As measured, unstrained LiGaO2 (Pna21) has a band gap of 5.6 eV (powder, optical band gap). Calculations on lithium metagallate [P4/mmm] (+1.6% uniaxial strain parallel to [001]) with GW (G0W0@PBEsol) yield a calculated bandgap of 3.2 eV.
With PBEsol+D3(BJ), we obtain for magnesium germanium nitride [P3m1] a bulk modulus B of 138 GPa.